DFT results

We ran r²SCAN on tetragonal HfSb2ScTi2 (I4mm, #107) and found that its bulk modulus K is 108 GPa. We ran r²SCAN on cubic Co7Ni (Fm-3m, #225) and found that its bulk modulus K is 211 GPa. When rhombohedral BCl12Sc7 (R3, #146) is calculated with r²SCAN, the bulk modulus K is 33 GPa. We ran r²SCAN on orthorhombic AlPd2Y2 (Immm, #71) and found that its bulk modulus K is 101 GPa. When perovskite CaRhO3 (Pnma) is calculated with r²SCAN, the bulk modulus K is 185 GPa. When tetragonal Bi2GeIn4Te (I-42m, #121) is calculated with r²SCAN, the bulk modulus K is 39 GPa. When tetragonal ordered CuIn0.5Al0.5Te2 (I-4, #82) is calculated with r²SCAN, the bulk modulus K is 52 GPa. We ran r²SCAN on orthorhombic CuGaMnZn (Pmmm, #47) and found that its bulk modulus K is 110 GPa. When V3C (C2221) is calculated with r²SCAN, the bulk modulus K is 228 GPa. When Zn2SnGeP4 (I-4) is calculated with r²SCAN, the bulk modulus K is 79 GPa. We ran r2SCAN+rVV10 on tetragonal In4LiZr3 (P4/mmm, #123) and found that its bulk modulus K is 85 GPa. When NaGdTi2O6 (Pmn21) is calculated with r2SCAN+U, the bulk modulus K is 174 GPa. We ran r2SCAN+rVV10 on orthorhombic ordered Cs0.5Na0.5F (Cmcm, #63) and found that its bulk modulus K is 32 GPa. When orthorhombic O8SnTi3 (Immm, #71) is calculated with r2SCAN+rVV10, the bulk modulus K is 233 GPa. When hexagonal Bi2Mn2ORa2 (P63/mmc, #194) is calculated with r2SCAN+rVV10, the bulk modulus K is 42 GPa. When LaCu6Ag6 (Immm) is calculated with r²SCAN, the bulk modulus K is 110 GPa. When triclinic BrCrHoO4 (P-1, #2) is calculated with r2SCAN+U, the bulk modulus K is 71 GPa. We ran r²SCAN on tetragonal AgCu5 (P4/mmm, #123) and found that its bulk modulus K is 149 GPa. We ran r²SCAN on L10 AuCu and found that its bulk modulus K is 158 GPa. In the lab, AuCu (alloy, Fm-3m) shows a bulk modulus of 163 GPa ((C11+2C12)/3 from measured elastic constants). We ran r2SCAN+rVV10 on monoclinic tin selenohypodiphosphate (Pc, #7) and found that its bulk modulus K is 22 GPa. When ternary skutterudite Ge3Ir2S3 (R-3) is calculated with r²SCAN, the bulk modulus K is 134 GPa. We ran r²SCAN on rhombohedral Cr3InSe8Tc2 (R-3m, #166) and found that its bulk modulus K is 78 GPa. We ran r2SCAN+U on monoclinic Cu2MgO8P2 (P21/c, #14) and found that its bulk modulus K is 81 GPa. When trigonal N3ScY2 (P-3m1, #164) is calculated with r2SCAN+rVV10, the bulk modulus K is 184 GPa.